First-principles data

[HSE06@PBE] K₄ZnAs₂ (potassium zinc arsenide) (space group R-3m): theoretical band gap = 1.39 eV
[r2SCAN] anatase TiO₂: theoretical band gap = 2.56 eV; vs measured: band gap = 3.26 eV (anatase)
[HSE06@PBE] wulfenite (PbMoO₄): theoretical band gap = 3.82 eV
[GW (G0W0 from PBEsol)] rock-salt BaS (space group Fm-3m), at 2 GPa: theoretical band gap = 3.30 eV; vs measured: BaS (Fm-3m) at ambient pressure: band gap = 3.81 eV (an indirect gap, at an unstated temperature)
[PBEsol] B11 TiCu, (110) plane strained biaxially by -3.6%: theoretical band gap = 0.00 eV
[PBE+D3] ordered Mg₀.₅Zn₀.₅O (space group R3m), +1.5% biaxial strain in (0001), no Poisson relaxation: theoretical band gap = 1.59 eV; vs measured: Mg0.5Zn0.5O (alloy): band gap = 4.5 eV (film)
[LDA] RbBiS₂ (rubidium bismuth sulfide) (space group R-3m), in the unit cell of KBiS₂: theoretical band gap = 1.22 eV; vs measured: unstrained RbBiS2 (R-3m): band gap = 1.36 eV (300 K, thermal gap)
[PBE0@PBE] B₂PSb (space group R3m), +1.5% [0001] uniaxial strain: theoretical band gap = 1.48 eV
[HSE06] zinc-blende BeSe (space group F-43m): theoretical band gap = 3.48 eV; vs measured: band gap = 4.3 eV (adamantine, 300 K)
[LDA] GaAl2As3 (space group P3m1): theoretical band gap = 0.93 eV
[HSE06@PBE] InGaAlN₃ (indium gallium aluminum nitride) (space group P3m1), (0001) plane strained biaxially by -0.8%: theoretical band gap = 1.94 eV
[PW91] sphalerite (ZnS), -2.4% strain along [111], no Poisson relaxation: theoretical band gap = 1.99 eV; vs measured: unstrained ZnS (sphalerite, F-43m): band gap = 3.54 eV (298 K)